DFT results

| crystal | space group | functional | result | experiment |
|---|---|---|---|---|
| dimagnesium silicide (Mg2Si) | Fm-3m, no. 225 | r2SCANh | highest zone-centre mode frequency (LO/TO splitting included) 359 cm^-1; ω_LO(Γ) 359 cm^-1 | zone-centre LO phonon = 350 cm⁻¹ (300 K, free-carrier Drude term subtracted, dispersive Fourier reflection spectroscopy) |
| beta-Ti3Au | - | optB88-vdW | ΔE_f -0.39 eV atom⁻¹ | - |
| Sr2(VO)3(SeO3)5 | Pnma, no. 62 | PBE0 | average volume per atom 14.8 Å³/atom | volume = 14.57 Å³/atom (293 K, diffraction) |
| Th2S3 | Pnma | AM05 | average volume per atom 22.4 Å³/atom | volume = 23.61 Å³/atom (diffraction) |